Compound	Symmetry	Functional	ΔHf [eV per atom]	measured
Cd3AgLuSe5	P3m1	r²SCAN+rVV10	-0.95	-
MoLiN2	R3m	DFT-PBE	-0.51	MoLiN2 (R3): formation enthalpy -390 kJ/mol (high-temperature calorimetry)
AgCdI3	R-3	DFT-HSE06	-0.57	-
Ra3Au	P-3m1	DFT-r2SCAN	-0.37	-
InBiLi2S4	C2/c	DFT-r2SCAN	-0.94	-
Sn2BO3Cl	P321	r²SCAN+rVV10	-1.80	-
TaOs	Pmma	DFT-r2SCAN	-0.29	-
Li2PdCu	Fm-3m	DFT-PBEsol	-0.18	-
hexagonal Ge2Sb2TeSe4	-	r²SCAN+D4	-0.18	-
Cu3Na2KSb2	R-3m	DFT-r2SCAN	-0.31	-
Sc3BCF	P-3m1	DFT-r2SCAN	-1.47	-
AuBa2Li7	R3m	DFT-r2SCAN	-0.14	-
Ag2PdLi2Na	P4/mmm	DFT-PBEsol	-0.17	-
ScTi2B4C	R-3m	DFT-r2SCAN	-1.00	-
GaZnLi	P6_3/mmc	DFT-r2SCAN	-0.23	-
Ac2O3	P-3m1	r²SCAN+rVV10	-3.66	-
NaAlSn	P4/nmm	DFT-r2SCAN	-0.18	-
rhombohedral CsGeCl3	-	DFT-r2SCAN	-1.54	-
Bi2LuO4Cl	P4/mmm	DFT-r2SCAN	-2.21	-
Na3Sm2Tl4	P-3m1	DFT-r2SCAN	-0.27	-
Cs4PtH4	I4/mmm	r²SCAN+rVV10	-0.34	-
LiMgAs	Pnma	HSE06+D3	-0.87	-
Heusler PbPd2Lu	Fm-3m	DFT-r2SCAN	-0.72	-
Be2Hf	Fd-3m	DFT-r2SCAN	-0.10	-